Computed values

1. YTc2 (P63/mmc), (0001) surface: r²SCAN work function 2.69 eV
2. Bi3Rh3O11 (Pn-3): GGA-PBEsol G 62 GPa, tensile modulus 164 GPa
3. SnI$_3$ (R-3c): G0W0 from r2SCAN G0W0 band narrowing at the Fermi level (r2SCAN starting point) -16 %, G0W0 occupied bandwidth (r2SCAN starting point) 4.48 eV, quasiparticle renormalization factor Z at E$_F$ from G₀W₀ on top of r²SCAN 0.62
4. HfSnO4 (Cmmm), temperature: 300: HSE c-axis κ$_l$ at T = 300 K obtained by solving the BTE at the HSE06 level 47.87 W m⁻¹ K⁻¹
5. Cs2Cd5Sb4 (Cmcm): HSE calculated min. direct gap 0.77 eV
6. In$_2$TeS$_4$ (I4/m): HSE calculated min. direct gap 2.71 eV
7. V$_3$Ti$_2$C$_5$ (R-3m): r²SCAN r2SCAN square-wire resistivity ρ (w = 8 nm, T = 300 K) 80.7 micro-ohm cm
8. Bi2O3 (C2/c): r2SCANh volume 17.0 A^3/atom; vs expt.: Bi2O3 (P-421c): volume 16.88 Å³/atom (diffraction)